VSbO5 (C2/c, no. 15), neutral vanadium vacancy defect (Va_V), μ_V at the V-rich limit | r²SCAN+U | formation energy: 12.1 eV
double perovskite Sr2MgWO6 (I4/m, no. 87) | G0W0 with spin-orbit coupling | calculated band gap: 5.0 eV; vs experiment: optical gap = 3.6 eV (at room temperature, from the onset of optical absorption)
Ce3Pt4 (R-3, no. 148) | r2SCAN (remark: the magnetic order is undecided) | largest atomic moment: 0.86 μB | magnetisation: 0.22 T | size of the spin polarisation at Fermi level: 62 % | lead of parallel spins over the best other order: 4 meV per magnetic atom
WNi12Ga3 (P4/mmm, no. 123) | r2SCAN | bulk modulus: 217 GPa
Y6Ga2O (P2_1/c, no. 14) | r2SCAN | largest atomic moment: 0.18 μB | magnetisation: 0.21 T | size of the spin polarisation at Fermi level: 92 %
(010) Ba3ZnIn surface (Cmcm, no. 63) | r2SCAN | adsorption energy of whole NH3 in r2SCAN: -0.51 eV
SnSi26C27 (F-43m, no. 216) | r²SCANh | calculated band gap with spin-orbit coupling: 2.24 eV | density: 3.45 g/cm³ | energy above competing phases: 48 meV/atom
Ti3NbIn2N2 (P3m1, no. 156) | r2SCAN (remark: the magnetic order is undecided) | largest atomic moment: 0.06 μB | magnetisation: 0.01 T | size of the spin polarisation at Fermi level: 1 % | lead of parallel spins over the best other order: 1 meV per magnetic atom
Mn2GeI6 (P-31m, no. 162) | r²SCAN+U+rVV10 | formation energy: -0.7 eV/atom
(001) KPO3 surface (Pnma, no. 62) | r2SCAN (remark: the crystal distorts in a learned potential) | semilocal electron affinity: 0.92 eV | semilocal ionisation energy: 6.52 eV
(001) RbAlTi3O8 surface (Cm, no. 8) | r2SCAN (remark: may be polar) | surface energy: 1.0 J/m2
Sc7Cu2Te2 (Imm2, no. 44) | r²SCAN+rVV10 | density: 4.81 g/cm³ | energy above competing phases: 24 meV/atom | cohesive energy: 4.49 eV/atom | states at Fermi level: 0.76 per eV per atom